C18Br6 (Fdd2): theory against experiment

Volume
- lab: 19.28 Å³/atom (150 K, diffraction)
- calculated, vdW-DF2: 20.61 Å³/atom
- calculated, rVV10: 19.15 Å³/atom
- calculated, LDA: 17.99 Å³/atom
- calculated, HSE06+D3(BJ): 19.31 Å³/atom
- calculated, SevenNet-l3i5+D3(BJ) (machine-learned potential): 20.21 Å³/atom
- calculated, r²SCAN+D3(BJ): 19.34 Å³/atom
- calculated, r²SCAN+D3(BJ)-ATM: 19.52 Å³/atom